Simulation summary

Calculations on Mn3As4O6F6 [#217] with r²SCAN yield a largest spin moment on one atom of 4.590 μB.

Calculations on In3AlN2As2 [#35] with GGA-PBE yield a volume of 20.4 Å³/atom.

With GGA-PBEsol, we obtain for EuSrNF [#160] a density of 6.465 g/cm³, a mean distance to the nearest neighbour of 2.525 Å, a lattice constant a of 3.646 Å, a lattice constant c of 18.25 Å and a mean distance from the Eu site to its 3 nearest neighbours of 2.442 Å.

Calculations on Cu2CrSnS4 [#121] with GGA-PBE yield a computed band gap of 0.00 eV.

Calculations on RbLaS2 [#166] with HSE06@PBE yield a computed smallest direct gap of 3.846 eV.

With PET-OMAD-S+D3(BJ) (machine-learned potential), we obtain for Cs2SnGeBr3Cl3 [Pmmm] (-3% biaxial strain in the (001) plane) an energy relative to the unstrained cell of 13.62 meV/atom and a mean in-plane stress, positive in tension of -2.471 GPa.

With PET-MAD-S 1.6+D3(BJ) (machine-learned potential), we obtain for SnSi2CGe2 [#156] (+1% biaxial strain in the (0001) plane) an energy relative to the unstrained cell of 2.429 meV/atom and a mean in-plane stress, positive in tension of 1.992 GPa.

Calculations on MnFeCo6 [P4/mmm] (+1.6% biaxial strain in the (110) plane) with MEAM (force field) yield a volume of 11.5 Å³/atom.

Calculations on cubic LaAlO3 [Pm-3m] (+2% biaxial strain in the (001) plane, other dimensions held) with GGA-PBE yield a lowest optical phonon at the zone centre (negative if imaginary) of 103.1 cm⁻¹.

Calculations on ordered Hf0.5Zr0.5N [#164] with SevenNet-0 (machine-learned potential) yield a volume of 12.0 Å³/atom.

With GGA-PBEsol, we obtain for NbZr2CN2 [#71] a density of states within about 0.2 eV of the Fermi level of 0.346 states/eV per atom.

With GGA-PBEsol, we obtain for orthorhombic NiGe [Pnma] (+1.6% biaxial strain in the (001) plane) a density of states within about 0.2 eV of the Fermi level of 0.286 states/eV per atom.

Calculations on Ba3Ta2VO9 [#164] with PBE+U yield a lattice constant a of 5.838 Å and a lattice constant c of 7.185 Å.

With GGA-PBEsol, we obtain for CoAl3 [Pm-3m] (-1.2% uniaxial strain along [111]) (remark: doubtful) a mean Fermi velocity of 5.512 10⁵ m/s.

With GGA-PBEsol, we obtain for YSc3InN5 [R3m] (+2.4% biaxial strain in the (0001) plane) an energy relative to the unstrained cell of 17.87 meV/atom and a mean in-plane stress, positive in tension of 9.679 GPa.

With LAK, we obtain for BaPbTi2O6 [#123] (-0.75% biaxial strain in the (001) plane) (remark: doubtful: it includes the strain energy of another functional's geometry) an energy relative to the unstrained cell of 9.323 meV/atom.

With GGA-PBE, we obtain for bcc cobalt a density of states within about 0.2 eV of the Fermi level of 1.424 states/eV per atom, a mean Fermi velocity of 3.333 10⁵ m/s, a spin polarisation near the Fermi level of -79.64 % and a largest spin moment on one atom of 1.774 μB. In experiments on Co (Im-3m), the ordered moment is 1.7 μB (film, for Co).

Calculations on CoFeCTe [#31] with revPBE yield a density of states within about 0.2 eV of the Fermi level of 0.590 states/eV per atom.

Calculations on cubic BZO with GGA-PBE yield a lowest optical phonon at the zone centre (negative if imaginary) of 98.38 cm⁻¹.

With MEAM (force field), we obtain for hcp Ir [P63/mmc] a volume of 14.2 Å³/atom. Experimentally, Ir (Fm-3m) has a volume of 14.15 Å³/atom (diffraction).

Calculations on a sheet of MoSTe (+2% uniaxial strain along a shortest lattice vector) with GGA-PBEsol (remark: doubtful) yield an electron affinity of 4.85 eV.

With GGA-PBEsol, we obtain for titanium monocarbide (TiC) [#225] (on the lattice of TiN) a mean distance to the nearest neighbour of 2.103 Å and a mean distance from the C site to its 6 nearest neighbours of 2.103 Å.

With PW91, we obtain for aluminum nitride (AlN) [#187] (remark: doubtful: it includes the strain energy of another functional's geometry) an energy relative to the rocksalt structure of 655.4 meV/atom.

With GGA-PBE, we obtain for YPb2TaO6 [#38] (+4.5% uniaxial strain along [010], other dimensions held) a mean distance to the nearest neighbour of 2.076 Å, a shortest distance from Y to its first shell of neighbours of 2.223 Å and a longest distance from Y to its first shell of neighbours of 2.412 Å.